Simulation summary

triclinic C₆H₈B₂O₄ in P1̄, #2, (010) biaxial strain, ε = -1.2% | HSE06+D3 | volume: 9 Å³ per atom; vs observed: unstrained C6H8B2O4 (P-1): volume 9.30 Å³/atom (293 K, diffraction)
orthorhombic intermetallic Mn₃Ga₄ in Immm, #71 | PBEsol | volume: 14 Å³ per atom
MoO2 in R3m | r²SCAN+D3(BJ) | volume: 11 Å³ per atom; vs observed: MoO2 (P21/c): volume 10.83 Å³/atom (diffraction)
Al7P4As3 in R3m | MACE-MPA-0 (machine-learned potential) | volume: 22 Å³ per atom
tetragonal intermetallic La₂Cu₃Sn₆ in I4mm, #107 | r2SCAN | volume: 24 Å³ per atom
tetragonal strontium platinum gallium silicide (SrPtGa₂Si) in I4mm, #107, at 10 GPa | PBEsol | volume: 18 Å³ per atom
monoclinic lutetium rhenium carbide (Lu₂Re₂C₃) in C2/m, #12 | SevenNet-l3i5 (machine-learned potential) | volume: 14 Å³ per atom
monoclinic C₆H₃Br₃ in C2/c, #15 | r²SCAN+D3(BJ) | volume: 16 Å³ per atom
rhombohedral Al₃Ga₄P₆As in R3m, #160 | MACE-MPA-0 (machine-learned potential) | volume: 21 Å³ per atom
tetragonal SrCu₂SiS₄ in I4̄, #82 | PBEsol | volume: 21 Å³ per atom
Ag7Al in Fmmm | EAM (force field) | volume: 17 Å³ per atom
Mn14RuCo in P4/mmm | r2SCAN | volume: 11 Å³ per atom